Computed values

[PET-OMAD-S (machine-learned potential)] Hg2Zn2SSe3 (R3m): bulk modulus = 56 GPa
[DFT-PBEsol] Pd2B (Pnnm), (001) in-plane biaxial strain of +2.25%: average volume per atom = 12.7 Å3/atom [lab value: unstrained Pd2B (Pnnm): volume 12.47 Å³/atom (diffraction)]